Calculated properties

At the DFT (r2SCAN) level, AlNiO₇Sm₃ (P6₃) shows a bulk modulus B_0 of 130 GPa. According to DFT-PBEsol, Al₈GaNb₃ (Immm) has a bulk modulus B_0 of 134 GPa. According to DFT (r2SCAN), ordered Zr₀.₅Ti₀.₅O₂ (P2/c) has a bulk modulus B_0 of 192 GPa. In the lab, Zr0.5Ti0.5O2 (columbite-type (alpha-PbO2), disordered cations, Pbcn) shows a bulk modulus of 144 GPa (ceramic, 300 K, high-pressure x-ray diffraction). At the DFT (r2SCAN) level, Sc3TiAs4 (R-3m) shows a bulk modulus B_0 of 98 GPa. According to r2SCAN+rVV10, RbGa4Ge (Pmn21) has a bulk modulus B_0 of 29 GPa. According to DFT (r2SCAN), CaLaN₄Th₂ (P2/m) has a bulk modulus B_0 of 143 GPa. According to r2SCAN+rVV10, SeSi (P2₁/c) has a bulk modulus B_0 of 28 GPa. According to DFT (r2SCAN), CoLa₅S₄ (I4/m) has a bulk modulus B_0 of 68 GPa.